Simulation summary

crystal & space group & case & theory & calculated energy band gap [eV] & experiment \\
\hline
indium niobate & F-43m & - & r2SCAN & 5.0 & - \\
CuHf2Sb3 & P-4m2 & - & rSCAN & 0.0 & - \\
GaAl2N2P & P21 & - & SCAN & 3.1 & - \\
3C-aluminum nitride & - & ε_[001] = +1.5%, uniaxial & DD-RSH-CAM & 5.4 & unstrained AlN (zincblende, F-43m): band gap = 5.4 eV (indirect) \\
MgZn3O4 & P-4m2 & - & r²SCAN0 & 4.0 & Mg0.25Zn0.75O (alloy, wurtzite, P63mc): band gap = 3.8 eV (film, 300 K, optical absorption) \\
IrB & Immm & - & r²SCAN+SOC & 0.0 & - \\
FeRh4Ge3 & P4/mmm & same cell size and shape as FeCo4Ge3 & PBEsol & 0.0 & - \\
rubidium hydrogen sulfide & Cmcm & - & mBJ & 5.3 & - \\